Computed values

Compound	Symmetry	Functional	Remark	Theoretical band gap [eV]	experiment
Rb3HS	P-1	DFT-HSE06	-	3.71	-
In5SnBi4	P4/mmm	r2SCAN+rVV10	-	0.00	-
Sc3PuS4	R-3m	DFT-HSE06	-	0.00	-
Cs2AgGa3F12	R-3m, rhombohedral	DFT-HSE06	-	4.86	-
CeDyN2	R-3m	DFT-r2SCAN	4f levels left out	0.00	-
CrSiO3	C2/c	DFT-HSE06	-	2.49	-
RaZnAm2O5	I4/mcm, tetragonal	DFT-HSE06	-	2.62	-
YSc2In3	P4/mmm	DFT-r2SCAN	-	0.00	-
La3NpO4Cl4	P4mm, tetragonal	DFT-HSE06	-	2.70	-
VMo2Cr	P4/mmm, tetragonal	DFT-r2SCAN	-	0.00	-
ordered Rb1.5K0.5TcO4	P-3m1, trigonal	DFT-HSE06	-	1.54	-
AgPtCl6	C2/c, monoclinic	r2SCAN+rVV10	-	0.00	-
KRaAs	Pnma, orthorhombic	r2SCAN+rVV10	-	0.70	-
TaWO5	C2/c	DFT-HSE06	-	1.42	-
C20H14F4N4O2	P-1, triclinic	DFT-HSE06	-	4.57	-
Cs2NdNpO6	Fm-3m, cubic	DFT-r2SCAN	4f levels left out	1.35	-
NbSeSBr2	P-1, triclinic	DFT-HSE06	-	2.28	-
Tl5NbS4Cl2	Amm2, orthorhombic	DFT-HSE06	-	2.42	-
AlAsS3	C2/m, monoclinic	DFT-HSE06	-	2.24	-
CsLuUS5	Cmcm, orthorhombic	r2SCAN+rVV10	-	0.56	-
ScSe2Br2	P-1, triclinic	DFT-HSE06	-	1.89	-
Sr2MgMoO6	Fm-3m, cubic	DFT-HSE06	-	3.40	Sr2MgMoO6 (I4/m): band gap 2.7 eV (powder, diffuse reflectance)
MgGaSn2	P4/mmm, tetragonal	DFT-r2SCAN	-	0.00	-
La2Co12As7	P-6	DFT-r2SCAN	-	0.00	-
TaMo7	P4/mmm, tetragonal	DFT-r2SCAN	-	0.00	-
Ca2RuAuN	P4/mmm	DFT-HSE06	-	0.00	-
ordered Mg0.25Zn0.75CO3	R-3, rhombohedral	DFT-HSE06	-	5.98	-
Ca2MnTiO6	I4/m, tetragonal	r2SCAN+U	-	1.89	-
K2BO2(OH)	Pnma, orthorhombic	DFT-HSE06	-	5.30	-
K3Tl3PtO8	R-3m, rhombohedral	DFT-HSE06	-	2.18	-
Na6GaF12	R-3, rhombohedral	DFT-HSE06	-	3.15	-
Y3BC3	P4/mmm, tetragonal	DFT-HSE06	-	0.00	-